DFT-PBEsol gives Na2Ti3O7 in P21/m (remark: without LO-TO splitting) an ω_max(Γ) of 891 1/cm.

DFT-PBEsol predicts that Rb2CuCl4 in Cmce has an incompressibility of 16 GPa.

BLYP predicts that SmPO4 in P21/c has a lattice parameter along the a axis of 6.480 Å, a length of lattice vector b of 7.030 Å, a c-axis length of 8.190 Å and a unit-cell angle β of 125.71 deg. Experiment gives it b = 6.89 Å (powder X-ray diffraction, on the paper's own axes).

HSEsol gives BaY2CuO5 in Pnma a volume of 13 Å³/atom. As measured, BaY2CuO5 (Pnma) has a volume of 13.65 Å³/atom (diffraction).

DFT (LDA) predicts that full-Heusler Ru2VSi has a local spin moment on V of 0.60 μ_B.

RPBE gives trirutile CoSb2O6 a local spin moment on Co of 2.52 μ_B. Experimentally, CoSb2O6 (P42/mnm) has an ordered moment of 3.3 μB (powder, for Co, neutron diffraction).

r2SCAN+D3 predicts that B20 OsSi has an E_form of -0.4 eV per atom. As measured, OsSi (P213) has a formation enthalpy of -65.2 kJ/mol (298 K).

optB86b-vdW predicts that FePS3 in C2/m has a local spin moment on Fe of 0.00 μ_B. Measurements on FePS3 (C2/m) find an ordered moment of 4.52 μB (monoclinic layered, single crystal, for Fe, 2 K, single-crystal neutron diffraction).

HSE06+D3 gives KAl3(SO4)2(OH)6 in R-3m a theoretical minimum vertical gap between the valence and conduction bands of 8.45 eV.

vdW-DF-cx predicts that PbBiO2Cl in Cmcm has a theoretical minimum vertical gap between the valence and conduction bands of 2.03 eV. In experiments on PbBiO2Cl (Cmcm), the optical gap is 2.45 eV (at an unstated temperature, by diffuse reflectance, on a powder).

HSE06+D3 predicts that TlAgTe2 in I-4m2 has a lattice parameter along the a axis of 3.406 Å and a c-axis length of 18.748 Å. In the lab, it shows a = 3.92, c = 15.22 Å (diffraction).

LAK gives filled skutterudite CeFe4P12 a lattice parameter along the a axis of 7.828 Å. Experimentally, CeFe4P12 (Im-3) has a = 7.792 Å (filled skutterudite, X-ray diffraction).

DFT-HSE06 gives KSb5S8 in Pc a theoretical electronic band gap of 2.4 eV. Experiment gives it an optical gap of 1.82 eV (crystalline).

vdW-DF2 predicts that Heusler LiPd2Ge has a longitudinal acoustic velocity (vL) of 3.67 km/s, a speed of sound (shear) of 1.44 km/s and a Debye characteristic temperature of 178 K. Measurements on it find a Debye temperature of 244 K (from the heat capacity's T³ term, on a polycrystal).

BEEF-vdW predicts that pyrite-type RuSe2 has a volume of 18 Å³/atom. In experiments on RuSe2 (Pa-3), the volume is 17.41 Å³/atom (diffraction).

optB86b-vdW gives CuV2S4 in Fd-3m a longitudinal acoustic velocity (vL) of 5.85 km/s, a speed of sound (shear) of 2.83 km/s and a Debye characteristic temperature of 371 K.

optB86b-vdW gives LuPd3 in Pm-3m a lattice parameter along the a axis of 4.048 Å. In the lab, it shows a = 4.036 Å (diffraction).

revTPSS gives CsCl-type TmCd in Pm-3m an aggregate shear modulus of 32.4 GPa, an aggregate Young's modulus of 83.9 GPa, an isotropic Poisson's ratio of 0.296, an elastic tensor component C11 of 88.8 GPa, an elastic tensor component C12 of 58.6 GPa and an elastic tensor component C13 of 58.6 GPa.

vdW-DF2 predicts that cubic NiSe2 has a local spin moment on Ni of 0.72 μ_B.

OFR2 gives schreibersite (Fe3P) a volume of 11 Å³/atom.

PBE0 predicts that zinc-blende BSb has an E_form of 0.3 eV per atom.

r2SCANh gives alpha-Al2O3 in R-3c a volume of 8 Å³/atom. When it is measured, the volume is 8.50 Å³/atom (diffraction).

HSEsol predicts that wulfenite (PbMoO4) in I41/a has an elastic tensor component C33 of 102 GPa, an elastic tensor component C44 of 27.3 GPa and an elastic tensor component C66 of 41.7 GPa. Measurements on PbMoO4 (I41/a) find a C33 of 91.7 GPa (experiment of Coquin 1971), a C44 of 26.7 GPa (experiment of Coquin 1971) and a C66 of 35.4 GPa (single crystal, 293 K).

DFT-r2SCAN predicts that magnetite (Fe3O4) has a local spin moment on Fe of 3.62 μ_B. Measurements on Fe3O4 (Fd-3m) find an ordered moment of 3.82 μB (single crystal, for Fe, 298 K, A (tetrahedral) site, 1.2% Ti, room temperature uncertain).